With DFT (PBEsol), we obtain for ordered Hf0.5Zr0.5N in P-3m1, trigonal a volume of 12 Å³/atom.
With DFT (PBEsol), we obtain for LiZn2 in P6/mmm, hexagonal a volume of 14 Å³/atom.
Calculations on WMoS2Se2 in P3m1, trigonal with PET-MAD-S 1.6+D3(BJ) (machine-learned potential) yield a volume of 19 Å³/atom.
Calculations on ordered Ge0.125Si0.875 in P-43m, cubic (under biaxial strain of -3.6% in the (001) plane) with DFT (LDA) yield a volume of 19 Å³/atom.
With PBE+D3(BJ), we obtain for AuHg3 in Pm-3m, cubic a volume of 21 Å³/atom.
With SevenNet-l3i5+D3(BJ) (machine-learned potential), we obtain for trigonal Te in P3221, trigonal (at 1.5 GPa) (remark: doubtful: this method may have relaxed the cell to another structure than the given one) a volume of 30 Å³/atom. Experiment gives Te (P3121) at ambient pressure a volume of 34.00 Å³/atom (diffraction).
With DFT (PBEsol), we obtain for Hg2Zn3S2Se3 in R3m, rhombohedral a volume of 24 Å³/atom.
With GFN1-xTB (tight binding), we obtain for PbSi3CGe3 in R3m a volume of 21 Å³/atom.
Calculations on AgInS2 in R-3m, rhombohedral with SevenNet-l3i5 (machine-learned potential) yield a volume of 20 Å³/atom. When it is measured, the volume is 19.76 Å³/atom (diffraction).
Calculations on PtHg2GaPb2 in R-3m with DFT (PBE) yield a volume of 26 Å³/atom.
With DFT (PBEsol), we obtain for HgZnSTe in P3m1, trigonal a volume of 27 Å³/atom.
With DFT (PBE), we obtain for Pb7S4Se3 in R-3m (+2.25% uniaxial strain along [0001]) a volume of 29 Å³/atom.
With MACE-MPA-0+D3(BJ) (machine-learned potential), we obtain for InSbSe3 in R3m (-0.75% biaxial strain in the (0001) plane) a volume of 25 Å³/atom.
Calculations on Ti3Hf2C2N3 in I4/mmm, tetragonal with optB86b-vdW yield a volume of 11 Å³/atom.
Calculations on cubic GaN with PBE+D3(BJ) yield a volume of 12 Å³/atom. In experiments on GaN (P63mc), the volume is 11.52 Å³/atom (diffraction).
With vdW-DF, we obtain for LaSbN2I2 in Pmm2, orthorhombic (at 1 GPa) a volume of 30 Å³/atom.
Calculations on ordered Si0.5Ge0.5 in Cm, monoclinic (-3% uniaxial strain parallel to [100]) with DFT (PBEsol) yield a volume of 21 Å³/atom.
With DFT (PBEsol), we obtain for epsilon-FeSi-type NiSi (under biaxial strain of +1.2% in the (001) plane) a volume of 11 Å³/atom. When unstrained NiSi (Pnma) is measured, the volume is 12.10 Å³/atom (diffraction).
Calculations on PtCu2O4 in I41/a, tetragonal with DFT (LDA) yield a volume of 10 Å³/atom.
Calculations on CoRuNi2Ge4 in Pm with DFT (PBEsol) yield a volume of 13 Å³/atom.
Calculations on CaZnO2 in P-4m2, tetragonal with rigid-ion Morse (force field) (remark: doubtful: it relaxed to a cell whose proportions differ from the given one's by over 8%) yield a volume of 13 Å³/atom.
Calculations on ordered Ge1.5Si1.5N4 in Pm, monoclinic (under biaxial strain of -0.8% in the (001) plane) with DFT (PBE) yield a volume of 12 Å³/atom.
With PET-OMAD-S (machine-learned potential), we obtain for CdHgZnS3 in Cm, monoclinic a volume of 23 Å³/atom.
Calculations on Sb3As in R-3m, rhombohedral (under biaxial strain of -1.5% in the (0001) plane) with DFT (LDA) yield a volume of 27 Å³/atom.
Calculations on HfZrTiN3 in P3m1, trigonal (under biaxial strain of -3% in the (0001) plane) with DFT (PBEsol) yield a volume of 10 Å³/atom.
With CHGNet 0.3.0 (machine-learned potential), we obtain for C15 YFe2 (under biaxial strain of -1.5% in the (111) plane) a volume of 16 Å³/atom.
With DFT (PBE), we obtain for tetragonal PbTiO3 in P4mm (-1.6% uniaxial strain along [001]) a volume of 14 Å³/atom. In the lab, unstrained PbTiO3 (P4mm) shows a volume of 12.67 Å³/atom (158 K, diffraction).
Calculations on Ga2Al4AsPSb4 in P3m1, trigonal with PET-OMAD-S (machine-learned potential) yield a volume of 26 Å³/atom.
Calculations on zinc-blende AlN with rSCAN yield a volume of 10 Å³/atom. In the lab, AlN (P63mc) shows a volume of 10.43 Å³/atom (diffraction).
Calculations on ZnPtO3 in Cmcm, orthorhombic (at 6 GPa) with DFT (PBE) yield a volume of 10 Å³/atom.
With DFT (PBE), we obtain for scheelite-type NaLaW2O8 in I-4, tetragonal (+1% uniaxial strain parallel to [001]) a volume of 14 Å³/atom.
Calculations on LaCu4Ni in Cmmm, orthorhombic with CHGNet 0.3.0 (machine-learned potential) yield a volume of 15 Å³/atom.